Simulation summary

Within HSE06, a neutral native iodine interstitial in Sr4GeTeI2 (space group P2/m) (periodic cell with 32 atoms) is found to have a calculated max. energy gap near E_F of 0.809 eV and a calculated energy separation between the highest filled and lowest empty states of 0.000 eV.

alpha-trizinc divanadate was studied in r²SCAN+rVV10, where its calculated max. energy gap near E_F equals 3.041 eV and its calculated energy separation between the highest filled and lowest empty states equals 3.041 eV. As measured, Zn3V2O8 (Cmce) has a band gap of 2.96 eV (powder, UV-vis absorption edge with integrating sphere).

Within LDA, bismuth substituting for indium in indium gallium zinc oxide (space group R3m) (1 out of 4) is found to have a calculated max. energy gap near E_F of 1.103 eV and a calculated energy separation between the highest filled and lowest empty states of 1.103 eV. Experiment gives undoped InGaZnO4 (R-3m) a band gap of 3.27 eV (powder, optical gap).

Zinc substituting for mercury (site 1 of 2) in LiHg2AlSe4 (space group I-4) (1 out of 10) was studied in N12-SX, where its calculated max. energy gap near E_F equals 2.004 eV and its calculated energy separation between the highest filled and lowest empty states equals 2.004 eV.

Neutral argon in an interstitial position in SrZnB2O5 (space group C2) (periodic cell with 27 atoms) was studied in LDA, where its calculated max. energy gap near E_F equals 3.587 eV and its calculated energy separation between the highest filled and lowest empty states equals 3.587 eV.

Sulfur substituting for arsenic in RbK2Cu3As2 (space group R-3m) (1 out of 8) was studied in HSE06, where its calculated max. energy gap near E_F equals 1.894 eV and its calculated energy separation between the highest filled and lowest empty states equals 0.000 eV.

Within HSE06, CdAs2 (space group I4122) (remark: doubtful) is found to have a calculated max. energy gap near E_F of 0.926 eV and a calculated energy separation between the highest filled and lowest empty states of 0.926 eV. Experimentally, it has a band gap of 1.0 eV (tetragonal).

Neutral oxygen in an interstitial position in ordered Hg0.5Zn0.5Se (space group P-4m2) (periodic cell with 32 atoms) was studied in EV93, where its calculated max. energy gap near E_F equals 0.537 eV and its calculated energy separation between the highest filled and lowest empty states equals 0.537 eV.

Within r²SCAN+D3(BJ)-ATM, arsenic substituting for sulfur (4-fold site) in CaBiS2Br (space group C2/m) (1 out of 12) is found to have a calculated max. energy gap near E_F of 1.121 eV and a calculated energy separation between the highest filled and lowest empty states of 0.866 eV.

Platinum substituting for cadmium in wurtzite-stannite Cu2CdSiS4 (1 out of 4) was studied in optB88-vdW, where its calculated max. energy gap near E_F equals 0.833 eV and its calculated energy separation between the highest filled and lowest empty states equals 0.000 eV. As measured, undoped Cu2CdSiS4 (wurtz-stannite, Pmn21) has a band gap of 2.45 eV (300 K, indirect).

Within vdW-DF3-opt1, LaCuO3 (space group P2_1/c) is found to have a calculated max. energy gap near E_F of 1.014 eV and a calculated energy separation between the highest filled and lowest empty states of 1.014 eV.

Within WC, Cu2InAlTe4 (space group I-4) is found to have a calculated max. energy gap near E_F of 0.475 eV and a calculated energy separation between the highest filled and lowest empty states of 0.475 eV.

Within mTASK, mercury substituting for cadmium (site 3 of 3) in ordered CdS0.25Te0.75 (space group Pmn2_1) (1 out of 16) is found to have a calculated max. energy gap near E_F of 1.933 eV and a calculated energy separation between the highest filled and lowest empty states of 1.933 eV.

Within r2SCAN, monazite lanthanum chromate(V) is found to have a calculated max. energy gap near E_F of 2.015 eV and a calculated energy separation between the highest filled and lowest empty states of 0.322 eV.

ZnSiPAs (space group I212121) was studied in HSE12, where its calculated max. energy gap near E_F equals 2.045 eV and its calculated energy separation between the highest filled and lowest empty states equals 2.045 eV.

A neutral vacant cesium site (next to 2 As, 4 Ca, 4 Cs and 4 P) in Cs2Ca2PAs (space group P4mm) (periodic cell with 48 atoms) was studied in PBE0, where its calculated max. energy gap near E_F equals 2.236 eV, its total magnetization of the cell equals 1 μ_B and its largest atomic spin magnetic moment equals 0.127 μ_B.

Within DD-RSH-CAM, chlorine substituting for sulfur in Cu2GaAlS2Se2 (space group C2) (12.5% Cl substitution) is found to have a calculated max. energy gap near E_F of 1.216 eV, a calculated energy separation between the highest filled and lowest empty states of 0.875 eV, a total magnetization of the cell of 1 μ_B and a largest atomic spin magnetic moment of 0.267 μ_B.

As substituting for Ga in zinc-blende GaN (space group F-43m) (1 in 16) was studied in HSE06, where its calculated max. energy gap near E_F equals 1.739 eV and its calculated energy separation between the highest filled and lowest empty states equals 1.463 eV. When undoped GaN (zincblende, F-43m) is measured, the band gap is 3.3 eV (0 K).

Ge substituting for Fe in LiLa2FeO6 (space group R-3) (1 in 4) was studied in r2SCAN (remark: not the ground state), where its calculated max. energy gap near E_F equals 1.303 eV and its calculated energy separation between the highest filled and lowest empty states equals 0.000 eV.

Within HSE06, neutral aluminum on the indium site in InGa2Al3P6 (space group P3m1) (periodic cell with 48 atoms) is found to have a calculated max. energy gap near E_F of 2.173 eV and a calculated energy separation between the highest filled and lowest empty states of 2.173 eV.

Within DSH, Ba2LaTaO6 (space group R-3) is found to have a calculated max. energy gap near E_F of 6.299 eV and a calculated energy separation between the highest filled and lowest empty states of 6.299 eV.

Within B1WC, Bi3Te2Se (space group P-3m1) (remark: doubtful) is found to have a calculated max. energy gap near E_F of 0.214 eV and a calculated energy separation between the highest filled and lowest empty states of 0.214 eV.

Cu2GaAlSe4 (space group I-42m) was studied in CAM-B3LYP, where its calculated max. energy gap near E_F equals 3.977 eV and its calculated energy separation between the highest filled and lowest empty states equals 3.977 eV. When CuAl0.5Ga0.5Se2 (alloy) is measured, the band gap is 2.21 eV (single crystal, 10 K, from A exciton series, wavelength-modulated reflectivity).

Within optB88-vdW, tellurium substituting for sulfur in Pb3SSe2 (space group C2/c) (1 out of 6) is found to have a calculated max. energy gap near E_F of 0.416 eV and a calculated energy separation between the highest filled and lowest empty states of 0.416 eV.

Within r2SCAN, neutral antimony on the arsenic site (site 2 of 3) in Al6As5Sb (space group Pmm2) (periodic cell with 72 atoms) is found to have a calculated max. energy gap near E_F of 1.175 eV and a calculated energy separation between the highest filled and lowest empty states of 1.175 eV.

Within TM, antimony substituting for cadmium (site 1 of 2) in Cd2Zn2S3Se (space group R3m) (1 out of 8) (remark: doubtful: the cell's symmetry or starting geometry may have kept it from a lower structure) is found to have a calculated max. energy gap near E_F of 1.067 eV and a calculated energy separation between the highest filled and lowest empty states of 0.000 eV.

Neutral gallium on the tellurium site in MnGa2S3Te (space group P1) (periodic cell with 35 atoms) was studied in HSE06, where its calculated max. energy gap near E_F equals 1.494 eV, its calculated energy separation between the highest filled and lowest empty states equals 1.494 eV, its total magnetization of the cell equals 24 μ_B and its largest atomic spin magnetic moment equals 4.466 μ_B.

Within HSE06, a neutral vacant sulfur site (next to 1 Pb and 2 Sn) in PbSnSSe (space group Pm) (periodic cell with 32 atoms) is found to have a calculated max. energy gap near E_F of 0.573 eV and a calculated energy separation between the highest filled and lowest empty states of 0.573 eV.

Within RS-DDH, RbK3Cu2As2 (space group Pm) is found to have a calculated max. energy gap near E_F of 2.089 eV and a calculated energy separation between the highest filled and lowest empty states of 2.089 eV.

Within rev-vdW-DF2, manganese substituting for indium (next to 1 In and 3 S) in In2Ga2SSe3 (space group P3m1) (1 out of 8) is found to have a calculated max. energy gap near E_F of 0.244 eV and a calculated energy separation between the highest filled and lowest empty states of 0.000 eV.

Na2BiSbTe4 (space group P2/m) was studied in HSE06, where its calculated max. energy gap near E_F equals 1.325 eV and its calculated energy separation between the highest filled and lowest empty states equals 1.325 eV.

Within HSE06, a neutral S vacancy (6-fold site) in NaCdSbS3 (space group C2/c) (24-atom cell) is found to have a calculated max. energy gap near E_F of 1.288 eV and a calculated energy separation between the highest filled and lowest empty states of 1.288 eV.